Task: estimate the rVV10 result for VSe2 in R3m.
Answer: lowest zone-centre optic mode frequency (negative when imaginary) 117.3 cm⁻¹

Task: estimate the hybrid DFT (HSE06) result for ZnTlF3 in Pm-3m.
Answer: computed band-gap energy 5.08 eV

As measured, BP (F-43m) has a thermal conductivity of 490 W/(m K) (295 K, time-domain thermoreflectance).
Q: What does PET-OMat-S (machine-learned potential) give for cubic BP?
A: The mean phonon thermal conductivity κph at a temperature of 300 K is 415.6 W/(m·K) and the isotropic average of the lattice thermal conductivity tensor at 300 K in the absence of isotopic disorder is 463.8 W/(m·K).

Q: What does optB86b-vdW give for Al5P3As2 in Cm (remark: doubtful: it includes the strain energy of another functional's geometry)?
A: The formation enthalpy is -0.59 eV per atom.